{"compound": "monoclinic Nb₂O₂F₃", "space_group": "C2/c", "method": "GGA-PBEsol", "volume per atom [Å³ per atom]": 12.8, "observed": "volume 12.79 Å³/atom (296 K, diffraction)"}
{"compound": "Na2CrO4", "space_group": "I-42m", "method": "r2SCAN meta-GGA", "formation enthalpy [eV/atom]": -2.01, "observed": "Na2CrO4 (orthorhombic, Cmcm): formation enthalpy -1329 kJ/mol (298 K)"}
{"compound": "tetragonal CdF₂ (cadmium fluoride)", "space_group": "P4₂/mnm", "system": "Zn substituting for Cd, 1-in-8 replacement", "method": "vdW-DF2", "remark": "doubtful: it includes the strain energy of another functional's geometry", "energy of substitution [eV]": -0.43}
{"compound": "monoclinic CsRb₂Au₃As₂", "space_group": "C2/m", "method": "HSE06 hybrid DFT", "median of the optical transition energies [eV]": 3.873}
{"compound": "ilmenite-type LiNbO3", "space_group": "R-3", "system": "Ir substituting for Li, 1 in 8", "method": "HSE06 hybrid DFT", "computed HOMO-LUMO energy gap ΔE_HL [eV]": 0.000}
{"compound": "trigonal UBi₂O₆ (112̄0)", "space_group": "P3̄m1", "system": "7.8 Å thin film", "method": "r2SCAN meta-GGA", "ionization potential [eV]": 5.57}
{"compound": "tetragonal TaCo₄Al₅ (101)", "space_group": "P4/mmm", "system": "8.3 Å thin film", "method": "HSE06 hybrid DFT", "work function φ [eV]": 3.88}
{"compound": "SrMg2InGe", "space_group": "I4mm", "method": "r2SCAN+SOC", "formation enthalpy [eV/atom]": -0.47}
{"compound": "cubic ordered Ta₀.₅Nb₀.₅", "space_group": "Fd3̄m", "system": "Hf substituting for Nb, 1-in-16 replacement", "method": "SOGGA", "mean density of states in a window of roughly ±0.4 eV centred on E_F [states/eV per atom]": 1.368}
{"compound": "tetragonal B₄CO₄ (110)", "space_group": "I4̄", "system": "4.0 Å thin film", "method": "HSE06 hybrid DFT", "average distance from each atom to its closest neighbor [Å]": 1.370, "film thickness t from the outermost nuclear positions [Å]": 3.288, "shortest interatomic distance [Å]": 1.332}
{"compound": "Ca2Bi2O7", "space_group": "Imma", "system": "Sb substituting for Bi (site 1 of 2), 1 in 8", "method": "DFT-LDA", "remark": "doubtful: it includes the strain energy of another functional's geometry", "energy of substitution [eV]": -2.22}
{"compound": "Fe2Co", "space_group": "P-6m2", "system": "(11-20) surface, 3.6 Å film", "method": "HSEsol", "largest local spin magnetic moment μ_spin [Bohr magnetons]": 3.311}